Simulation summary

Compound & Space group & Functional & Result & measured \\
\hline
Mg$_{3}$RhIr$_{2}$In$_{3}$ intermetallic & P$\bar{6}$2m & DFT-r2SCAN & ⟨V$_{Bader}$⟩(Mg) 5.8 Å^3; ⟨V$_{Bader}$⟩(Rh) 22.5 Å^3; ⟨V$_{Bader}$⟩(Ir) 29.5 Å^3; ⟨V$_{Bader}$⟩(In) 20.2 Å^3 & - \\
CaAg$_{2}$Ga$_{2}$ intermetallic & I4/mmm & DFT-r2SCAN & G 18.2 GPa; elastic modulus 50.2 GPa; ν 0.38; density ρ 6.41 g/cm^3; bulk modulus −V(∂P/∂V) 65.4 GPa; universal elastic anisotropy index 1.2 & - \\
ScAg$_{2}$ intermetallic & Cmcm & DFT-r2SCAN & interband part of Im ε(ω) at a photon energy of 3 eV 7.5; interband part of Im ε(ω) at a photon energy of 5 eV 6.2 & - \\
ordered Pt$_{3}$In$_{0.5}$Ga$_{0.5}$ & P4/mmm & DFT-r2SCAN & small-sphere absorption in water over the 400–700 nm range 10 μm²/μm³; small-sphere absorption in water over the 700–1350 nm range 3.6 μm²/μm³ & - \\
Rb$_{3}$TmNb$_{2}$O$_{8}$ (rubidium thulium niobium oxide) & P$\bar{3}$m1 & DFT-r2SCAN & volume per atom 18.4 Å³ per atom & - \\
Rh$_{2}$PdSb (rhodium palladium antimonide) & P4/mmm & DFT-r2SCAN & unscreened Drude ħω_p 3.20 eV; minimum Drude plasma frequency over polarization directions 2.92 eV; energy of the lowest-lying plasmon 18.55 eV; plasmonic quality factor −ε$_{1}$/ε$_{2}$ at 633 nm 0.14; solar absorptance of an opaque sample 36 %; T$_{vis}$ of a 10 nm film 13 % & - \\
Sr$_{5}$As$_{2}$P$_{6}$ & C2/m & DFT-HSE06 & computed electronic band gap 1.70 eV & - \\
ordered Ba$_{0.5}$Ca$_{1.5}$Ag & C2/m & DFT-r2SCAN & density of states at the Fermi level 0.75 per eV per atom & - \\
BaSrCuGeSi2 & Fmmm & DFT-r2SCAN & orbital-resolved DOS at E$_{F}$ for Ba 5d (eV⁻¹ per Ba atom) 0.16; orbital-resolved DOS at E$_{F}$ for Sr 4d (eV⁻¹ per Sr atom) 0.17; orbital-resolved DOS at E$_{F}$ for Cu 3d (eV⁻¹ per Cu atom) 0.042; orbital-resolved DOS at E$_{F}$ for Ge 4s (eV⁻¹ per Ge atom) 0.005; orbital-resolved DOS at E$_{F}$ for Ge 4p (eV⁻¹ per Ge atom) 0.13; orbital-resolved DOS at E$_{F}$ for Si 3p (eV⁻¹ per Si atom) 0.16 & - \\
Zn2InVO6 & C2/c & DFT-r2SCAN & E above hull 80 meV per atom; cohesion energy 4.65 eV atom⁻¹; density ρ 5.29 g/cm^3 & - \\
LaRuRhB2 & F222 & DFT-r2SCAN & mean imaginary dielectric constant ε₂ due to interband transitions at wavelengths of 800 to 2500 nm 19 & - \\
Sr$_{3}$TeO$_{6}$ (tristrontium tellurate) & P2$_{1}$/c & DFT-r2SCAN & n-type DOS effective mass 0.49 m0; CB effective density of states at 300 K 8.5e+18 per cm³; energy separation between the two lowest conduction bands 0.24 eV; hole effective mass 5.3 m0; hole DOS effective mass 9.6 m0; N$_{v}$ at 300 K 7.5e+20 per cm³ & - \\
C18H10Cl2O2S2 & P-1 & DFT-HSE06 & computed electronic band gap 1.99 eV & optical gap 2.08 eV (295 K, optical spectroscopy) \\
C$_{7}$H$_{7}$NO$_{5}$U & P$\bar{1}$ & r²SCAN+rVV10 shifted to the HSE06 gap & refractive index n for 589 nm light polarised at 30° to the c axis 1.68; real part of the refractive index at 589 nm with the electric field 35° off the b axis 1.85; refractive index for 589 nm light polarised at an angle of 36° to the a-axis 1.91 & - \\
C$_{27}$H$_{24}$FeN$_{2}$ & P1 & r²SCAN+rVV10 & H–C nearest-neighbor distance 1.08 Å; N–C nearest-neighbor distance 1.34 Å; smallest carbon–carbon separation d$_{min}$ 1.37 Å; Fe–C nearest-neighbor distance 2.02 Å & - \\
Li4BeF6 & Cc & r²SCAN + SOC & VB spin splitting 0.00 meV; energy separation of the spin-split conduction bands 0.00 meV & - \\